Q: What does GGA-PBE give for tetragonal ordered AgAl$_{0.5}$In$_{0.5}$Te$_{2}$ (space group I-4) (superlattice, 1/1 stacking) (remark: doubtful: it includes the strain energy of another functional's geometry)?
A: The E$_{form}$ is -0.31 eV per atom.

Task: estimate the PET-OMAD-S+D3(BJ) (machine-learned potential) result for triclinic ordered Mg$_{0.5}$Zn$_{0.5}$SiS$_{3}$ (space group P1) (superlattice, 2/2 stacking).
Answer: E$_{form}$ -0.88 eV per atom

Q: What does optB88-vdW give for rhombohedral SnPbSSe (space group R3m)?
A: The volume per atom is 28.5 Å^3/atom.

Q: What does PW91 give for hexagonal FeMnNi$_{2}$ (space group P-6m2) (superlattice, 1/1 stacking)?
A: The near-Fermi-level density of states (DOS, window half-width ≈ 0.4 eV) is 1.395 states/eV per atom, the near-E$_{F}$ spin polarization is -11.90 % and the max. atomic spin moment m$_{s}$ is 2.417 μB.

Q: What does r²SCAN give for triclinic PtIrW$_{2}$Mo$_{2}$Nb$_{2}$ (space group P1) (superlattice, 4/4 stacking)?
A: The volume per atom is 16.0 Å^3/atom.

Task: estimate the GGA-PBE result for Nb6IrAu (space group Pm-3) (1 + 1 superlattice).
Answer: E$_{form}$ -0.28 eV per atom

Q: What does PW91 give for tetragonal ordered PbSe$_{0.5}$S$_{0.5}$ (space group P4/mmm) (superlattice, 1/1 stacking)?
A: The calculated electronic band gap is 0.35 eV.
In the lab, PbSe0.5S0.5 (alloy, Fm-3m) shows a band gap of 0.33 eV (300 K).

Q: What does GGA-PBEsol give for trigonal AlMnIn$_{2}$O$_{6}$ (space group P-3m1) (superlattice, 2/2 stacking)?
A: The near-Fermi-level density of states (DOS, window half-width ≈ 0.4 eV) is 0.089 states/eV per atom, the near-E$_{F}$ spin polarization is -11.89 % and the max. atomic spin moment m$_{s}$ is 3.309 μB.

Task: estimate the GGA-PBE result for cubic strontium fluoride (space group Fm-3m).
Answer: E$_{form}$ -3.92 eV per atom
Experiment gives SrF2 (Fm-3m) a formation enthalpy of -289 kcal/mol (298 K).

Q: What does GGA-PBEsol give for orthorhombic ordered Ba$_{0.5}$Sr$_{0.5}$PtAl (space group Pmm2) (superlattice, 1/1 stacking)?
A: The near-Fermi-level density of states (DOS, window half-width ≈ 0.4 eV) is 0.674 states/eV per atom.

Task: estimate the GGA-PBEsol result for hexagonal ordered Si$_{0.5}$Ge$_{0.5}$ (space group P-6m2) (remark: doubtful: the gap is so narrow that the bands may be inverted).
Answer: CBM effective mass 0.39 m0

Task: estimate the rev-vdW-DF2 result for a sheet of WSe2 (two layers, parallel, Se over a hollow).
Answer: electron affinity 3.83 eV

Task: estimate the r²SCAN+D3(BJ) result for a two-dimensional structure of tin disulfide (double layer, interlayer rotation 180°, S–S eclipsed across the interface).
Answer: electron affinity 5.28 eV

Q: What does GW (G0W0@PBE) give for cubic barium titanate?
A: The calculated electronic band gap is 3.06 eV.
When it is measured, the band gap is 3.41 eV (thermal gap from high-temperature equilibrium conductivity (above 600 C), conductivity minimum vs PO2).

Q: What does GGA-PBEsol give for tetragonal ordered TiTa$_{0.5}$Nb$_{0.5}$Ru$_{2}$ (space group P4/mmm) (superlattice, 1/1 stacking)?
A: The E$_{form}$ is -0.50 eV per atom.

Q: What does GGA-PBE give for trigonal NbSc (space group P-3m1) (superlattice, 2/2 stacking)?
A: The volumetric mass density is 5.509 g/cm³, the average nearest-neighbor distance is 3.029 angstrom, the a-axis lattice constant is 3.071 angstrom, the c-axis length is 10.18 angstrom, the average distance between Sc and its 12 nearest neighbours is 3.123 angstrom and the average distance between Nb and its 12 nearest neighbours is 3.050 angstrom.